## O4 Ti1 W1 [#65], +2% biaxial (010) strain at constant perpendicular cell length
GGA-PBEsol results
remark: doubtful: it includes the strain energy of another functional's geometry
E(ε) − E(0): 33.53 meV/atom

## 14H-SiC, (0001)-plane biaxial strain: +3%
GGA-PBE results
volume: 11.1 Å³ per atom
experimental value: unstrained SiC (P3m1): volume = 10.35 Å³/atom (diffraction)

## Ge2 La1 Pd2 [#139]
r²SCAN results
DOS near EF (about ±0.2 eV): 0.501 states/eV per atom

## Ba1 O6 Pb1 Ti2 [#38], (001)-plane biaxial strain: +0.75%
GGA-PBE results
CBM effective mass: 0.87 m₀

## Cd2 Ge1 O6 Sn1 [#146]
GGA-PBE results
CBM effective mass: 0.16 m₀

## Al6 Co5 Pd1 [#12]
GGA-PBEsol results
volume: 11.8 Å³ per atom

## Mg1 Sr1 Te2 [#123]
r²SCAN results
CBM effective mass: 0.22 m₀

## Na2 S2 Zn1 [#72]
PBEsol+D3(BJ) results
hole effective mass (harmonic mean over directions): 0.703 m₀

## trigonal Te [P3121], -0.5% biaxial strain in the (10-10) plane
LDA results
remark: doubtful: the gap is so narrow that the bands may be crossed or inverted
calculated bandgap: 0.04 eV
experimental value: unstrained Te (P3121): band gap = 0.33 eV (0 K)

## Li1 O3 Ta1 [#167], under 12 GPa pressure
AM05 results
CBM effective mass: 0.64 m₀

## TaSbO5 [I4mm]
PET-OMAD-S+D3(BJ) (machine-learned potential) results
remark: without LO-TO splitting
top zone-centre optical mode: 1002 cm-1

## C6 Mo2 Ta3 V1 [#6]
r²SCAN results
remark: doubtful: it includes the strain energy of another functional's geometry
formation energy from the elements: -0.42 eV/atom

## C1 Ge1 Si2 [#160], (0001)-plane biaxial strain: +1.6%
GGA-PBE results
volume: 15.7 Å³ per atom

## Na3Fe3GeO8 [P2/m]
GGA-PBEsol results
formation energy from the elements: -1.52 eV/atom

## C2 Ge1 Pb1 [#115]
LDA results
volume: 14.7 Å³ per atom

## W2SSe3 [Pmn21], +5.4% shear strain between [100] and [010]
r²SCAN+D3(BJ) results
calculated bandgap: 1.08 eV

## Ge1 N8 Si4 Sn1 [#160]
PET-MAD-S 1.6 (machine-learned potential) results
formation energy from the elements: -0.64 eV/atom

## SnGeN2 [Ima2], +0.5% biaxial strain in the (001) plane
HSE06@PBE results
calculated minimum direct energy gap: 2.038 eV

## Ga4 S1 Se2 Te1 [#8]
rev-vdW-DF2 results
CBM effective mass: 0.18 m₀

## Ge2 Ta1 Zr1 [#25], under 10 GPa pressure
GGA-PBEsol results
DOS near EF (about ±0.2 eV): 0.450 states/eV per atom

## Bi2 Br2 Ge1 Zr1, freestanding sheet, in the unit cell of HfZrBi2Br2
LDA (VWN) results
remark: doubtful
DOS near EF (about ±0.2 eV): 0.576 states/eV per atom

## O10 Ta3 V1 [#38]
r²SCAN results
volume: 16.2 Å³ per atom

## FeVS2Se2 [P-6m2]
LDA results
magnetic moment: 0.28 Bohr magnetons per atom

## fluorite-type Al2Cu
MACE-MPA-0 (machine-learned potential) results
bulk modulus K: 99 GPa
experimental value: Al2Cu (I4/mcm): bulk modulus = 113.4 GPa (4.2 K, ultrasonic pulse-echo)

## rocksalt KF
GGA-PBEsol results
CBM effective mass: 0.54 m₀

## Ge1 Na4 O3 [#9]
r²SCAN results
formation energy from the elements: -1.62 eV/atom

## zincblende SiGe
GGA-PBEsol results
volume: 21.4 Å³ per atom

## WGeSi [Cm], +3% uniaxial strain along [010]
r²SCAN results
distance from W to its farthest first-shell neighbor: 2.726 Å
average strain perpendicular to the loading direction: -0.379 %

## Al1 Cu2 Ga1 O4 [#12]
PBE+U results
remark: doubtful
hole effective mass (harmonic mean over directions): 2.622 m₀

## Ba1 Hf2 O6 Sr1 [#160], in the unit cell of BaSrTi2O6
r²SCAN results
calculated bandgap: 4.38 eV

## Ga1 In1 S1 Se1 [#187], (0001)-plane biaxial strain: -0.75%
PBE+D3(BJ) results
remark: without LO-TO splitting
top zone-centre optical mode: 321 cm-1

## Bi2 Br1 Cl4 I1, freestanding sheet, strained +1% along both in-plane axes
HSE06@PBE results
calculated minimum direct energy gap: 3.933 eV